r²SCAN predicts that CuNi3O6 (Cmmm, No. 65) has a bulk elastic modulus of 222 GPa. r²SCAN gives Th3Ni3Sn4 (I-43d, No. 220) a bulk elastic modulus of 101 GPa. r²SCAN predicts that KSbO3-type La3Ir3O11 has a bulk elastic modulus of 162 GPa. r2SCAN+rVV10 predicts that Ag8MnSn3Te4S8 (Fmm2) has a bulk elastic modulus of 52 GPa. r²SCAN gives Ga2GeO5 (P-1, No. 2) a bulk elastic modulus of 157 GPa. r2SCAN+rVV10 gives NaYbSe2 (R-3m, No. 166) a bulk elastic modulus of 43 GPa. r2SCAN+rVV10 predicts that InSbSe (Pm, No. 6) has a bulk elastic modulus of 22 GPa. r²SCAN gives Y2Hf2N3 (C2/m) a bulk elastic modulus of 166 GPa. r2SCAN+U gives KCrV2O7 (P2/c) a bulk elastic modulus of 72 GPa. r²SCAN gives GdScGe2O7 (C2, No. 5) a bulk elastic modulus of 131 GPa. r²SCAN gives Ta5C4 (C2/m) a bulk elastic modulus of 286 GPa. r²SCAN gives ThSbTe (P4/nmm, No. 129) a bulk elastic modulus of 73 GPa. r2SCAN+U gives B-phase VO2 a bulk elastic modulus of 178 GPa. As measured, VO2 (C2/m) has a bulk modulus of 129.1 GPa (nanostructure, X-ray diffraction in a diamond anvil cell). r2SCAN+rVV10 predicts that BaMnF5 (P212121) has a bulk elastic modulus of 57 GPa. r²SCAN gives PtSc6S4 (Cmcm, No. 63) a bulk elastic modulus of 102 GPa. r²SCAN gives Pt3Au (R-3m, No. 166) a bulk elastic modulus of 238 GPa. r2SCAN+rVV10 gives Ga2SnTe (I-42d, No. 122) a bulk elastic modulus of 47 GPa. r²SCAN predicts that Gd2ICl5 (Pm, No. 6) has a bulk elastic modulus of 15 GPa. r²SCAN gives CaYAlO4 (R3m) a bulk elastic modulus of 140 GPa. r²SCAN predicts that Gd12BiTa3O28 (C2/m, No. 12) has a bulk elastic modulus of 138 GPa. r2SCAN+rVV10 predicts that GaAlSb2 (I-42d, No. 122) has a bulk elastic modulus of 57 GPa. r²SCAN predicts that Co2MnAl (P4/mmm) has a bulk elastic modulus of 171 GPa. r²SCAN predicts that CaLu2O4 (Pnma, No. 62) has a bulk elastic modulus of 127 GPa. r²SCAN predicts that FeAl6Si2 (P-62m, No. 189) has a bulk elastic modulus of 102 GPa. r²SCAN gives Mn3V2O8 (Cmce) a bulk elastic modulus of 113 GPa. Measurements on it find a bulk modulus of 116 GPa (high-pressure XRD to 12 GPa). r²SCAN gives BaZn2(PO4)2 (P2_1/c, No. 14) a bulk elastic modulus of 62 GPa. r²SCAN gives Dy2Rh3Si5 (C2/c) a bulk elastic modulus of 160 GPa. r2SCAN+U+rVV10 predicts that LuCu6O8 (Fm-3m) has a bulk elastic modulus of 148 GPa. r2SCAN+rVV10 gives AgAlP2Se6 (C2, No. 5) a bulk elastic modulus of 32 GPa. r2SCAN+U predicts that CrW12Mo11O48 (Cmmm, No. 65) has a bulk elastic modulus of 234 GPa. r²SCAN gives Ti2Ni3Cu3 (R32, No. 155) a bulk elastic modulus of 179 GPa. r²SCAN predicts that Tb7CoI12 (R-3, No. 148) has a bulk elastic modulus of 18 GPa.